Simulation summary

[PET-OMAD-S (machine-learned potential)] LiPd₂Hf (Fm3̄m): formation energy = -0.6 eV/atom
[GGA-PBE] 211 MAX phase vanadium aluminum carbide: formation energy = -0.6 eV/atom [measured: formation enthalpy -188.3 kJ/mol (298 K, from measured equilibrium temperature)]
[DFT-LDA] La4As3P (Pm-3m): formation energy = -1.5 eV/atom
[r²SCAN] Co₂RhTa (P4/mmm): formation energy = -0.2 eV/atom
[PET-OMAD-S (machine-learned potential)] Al₂GaN₃ (I4̄m2): formation energy = -1.2 eV/atom
[GGA-PBEsol] ReW₃ (P4₂/mmc): formation energy = 0.1 eV/atom
[DFT-LDA] ordered Cs₀.₇₅Rb₀.₂₅F (Pm3̄m): formation energy = -2.9 eV/atom
[revPBE] AlPbGeH (P3m1): formation energy = 0.2 eV/atom
[r²SCAN] CoVSi (F4̄3m): formation energy = -0.5 eV/atom
[PBEsol+D3(BJ)] HgTe (F-43m): formation energy = -0.1 eV/atom [measured: formation enthalpy -32.2 kJ/mol (cubic, 298 K)]
[GGA-PBEsol] W₃ZrN₄ (Pm3̄m): formation energy = -0.4 eV/atom
[r²SCAN] AlIn₂As₃ (P3̄m1) (remark: doubtful: it includes the strain energy of another functional's geometry): formation energy = -0.2 eV/atom